Computed values

| crystal | space group | system | method | result | experiment |
|---|---|---|---|---|---|
| Li1 Pd8 | I4/mmm | - | GFN1-xTB (tight binding) | lowest optical phonon frequency at Γ (imaginary shown as negative) 96.32 1/cm | - |
| GaS (gallium(II) sulfide) | R-3m | (10-10) biaxial strain, ε = +1% | HSE06+D3 | unit-cell edge length c 23.95 Å; calculated density 3.775 g/cm3; mean nearest-neighbor separation 2.326 Å; minimum first-shell distance around Ga 2.326 Å; longest Ga bond length in the first coordination shell 2.452 Å; out-of-plane strain ε_⊥ for the (10-10) orientation -0.590 % | unstrained GaS (3-layer polytype, R-3m): a = 3.605, c = 23.45 Å (powder X-ray diffraction); unstrained GaS (hexagonal, P63/mmc): density = 3.75 g/cm³ |
| Ag1 Bi3 Ca2 Ni4 | P-4m2 | - | r2SCAN+rVV10 | V/N 20 Å^3/atom | - |
| Al1 B2 Ga2 Sb5 | R3m | - | PET-MAD-S 1.6 (machine-learned potential) | C44 35.55 GPa; Poisson's ratio from the Hill-averaged bulk and shear moduli 0.242; hardness (Vickers, empirical estimate) 5.953 GPa; longitudinal sound velocity v_l (polycrystalline) 4.627 km s⁻¹; v_t (polycrystal) 2.699 km s⁻¹; elastic Debye temperature θ_D 307.1 K | - |